Task: estimate the DFT (LDA) result for tetragonal Mn4 N5 Zn1 (space group I4/m, No. 87) (compare: mixture).
Answer: DFT-LDA atomic volume 8.36 Å³ per atom, LDA-calculated formation enthalpy ΔH_f at 0 K -0.279 eV atom⁻¹ and largest atomic magnetic moment in the local density approximation 2.38 μB

Task: estimate the DFT (LDA) result for SrMg3Cd2 (space group P6/mmm) (compare: mixture).
Answer: DFT-LDA atomic volume 24.29 Å³ per atom and LDA-calculated formation enthalpy ΔH_f at 0 K -0.206 eV atom⁻¹

Task: estimate the DFT (LDA) result for tetragonal Cs8 Pt1 (space group I4/m, No. 87) (compare: mixture).
Answer: DFT-LDA atomic volume 75.46 Å³ per atom and LDA-calculated formation enthalpy ΔH_f at 0 K 0.033 eV atom⁻¹

Q: What does DFT (LDA) give for L11 CoPt (compare: mixture)?
A: The DFT-LDA atomic volume is 12.74 Å³ per atom, the LDA-calculated formation enthalpy ΔH_f at 0 K is 0.011 eV atom⁻¹ and the largest atomic magnetic moment in the local density approximation is 1.81 μB.
In experiments on CoPt (P4/mmm), the volume is 13.34 Å³/atom (diffraction) and the formation enthalpy is -25 kJ/mol (thermochemical compilation).

Task: estimate the DFT (LDA) result for tetragonal gallium bismuthide (space group P4/nmm, No. 129) (compare: elements).
Answer: DFT-LDA atomic volume 25.66 Å³ per atom and LDA-calculated formation enthalpy ΔH_f at 0 K 0.057 eV atom⁻¹

Q: What does DFT (LDA) give for tetragonal Ge1 La2 (space group I4/mmm, No. 139) (compare: elements)?
A: The DFT-LDA atomic volume is 27.79 Å³ per atom, the LDA-calculated formation enthalpy ΔH_f at 0 K is -0.621 eV atom⁻¹ and the largest atomic magnetic moment in the local density approximation is 0.00 μB.

Q: What does DFT (LDA) give for cubic Ag1 Mg2 Pt1 (space group Fm-3m, No. 225) (compare: mixture)?
A: The DFT-LDA atomic volume is 15.79 Å³ per atom and the LDA-calculated formation enthalpy ΔH_f at 0 K is -0.585 eV atom⁻¹.

Q: What does DFT (LDA) give for monoclinic B2 Cs1 Hf1 O9 Rb1 W1 (space group P2₁, No. 4) (compare: mixture)?
A: The DFT-LDA atomic volume is 16.84 Å³ per atom and the LDA-calculated formation enthalpy ΔH_f at 0 K is -2.775 eV atom⁻¹.

Task: estimate the DFT (LDA) result for Sr3Nb3Mo4S14F3 (space group P1) (compare: mixture).
Answer: DFT-LDA atomic volume 18.71 Å³ per atom and LDA-calculated formation enthalpy ΔH_f at 0 K -1.753 eV atom⁻¹

Task: estimate the DFT (LDA) result for rhombohedral Al1 Sb1 Te1 Zn1 (space group R3m, No. 160) (compare: mixture).
Answer: DFT-LDA atomic volume 27.72 Å³ per atom and LDA-calculated formation enthalpy ΔH_f at 0 K -0.265 eV atom⁻¹

Task: estimate the DFT (LDA) result for monoclinic Ag6 Al4 Ge2 O12 Sr1 (space group C2/m, No. 12) (compare: mixture).
Answer: DFT-LDA atomic volume 11.94 Å³ per atom and LDA-calculated formation enthalpy ΔH_f at 0 K -2.155 eV atom⁻¹

Q: What does DFT (LDA) give for hexagonal Al1 Ca1 Cu2 (space group P6₃/mmc, No. 194) (compare: mixture)?
A: The DFT-LDA atomic volume is 18.01 Å³ per atom and the LDA-calculated formation enthalpy ΔH_f at 0 K is -0.266 eV atom⁻¹.

Q: What does DFT (LDA) give for monoclinic Be1 Ga2 O4 (space group P2₁/m, No. 11) (compare: mixture)?
A: The DFT-LDA atomic volume is 10.91 Å³ per atom and the LDA-calculated formation enthalpy ΔH_f at 0 K is -2.371 eV atom⁻¹.

Q: What does DFT (LDA) give for hexagonal Ga2 In1 Ni3 (space group P6/mmm, No. 191) (compare: mixture)?
A: The DFT-LDA atomic volume is 14.15 Å³ per atom and the LDA-calculated formation enthalpy ΔH_f at 0 K is -0.384 eV atom⁻¹.

Q: What does DFT (LDA) give for LiSi7B6 (space group Cmce) (compare: mixture)?
A: The DFT-LDA atomic volume is 13.38 Å³ per atom and the LDA-calculated formation enthalpy ΔH_f at 0 K is -0.074 eV atom⁻¹.

Q: What does DFT (LDA) give for hexagonal C₁₄H₃F₄ (space group P-6, No. 174) (compare: mixture)?
A: The DFT-LDA atomic volume is 9.39 Å³ per atom and the LDA-calculated formation enthalpy ΔH_f at 0 K is -0.587 eV atom⁻¹.

Q: What does DFT (LDA) give for tetragonal As2 Ge2 Hf2 Zn1 (space group P-4m2, No. 115) (compare: mixture)?
A: The DFT-LDA atomic volume is 17.67 Å³ per atom and the LDA-calculated formation enthalpy ΔH_f at 0 K is -0.609 eV atom⁻¹.

Q: What does DFT (LDA) give for hexagonal Mo1 N2 Ni1 (space group P6₃/mmc, No. 194) (compare: mixture)?
A: The DFT-LDA atomic volume is 8.85 Å³ per atom, the LDA-calculated formation enthalpy ΔH_f at 0 K is -0.473 eV atom⁻¹ and the largest atomic magnetic moment in the local density approximation is 0.00 μB.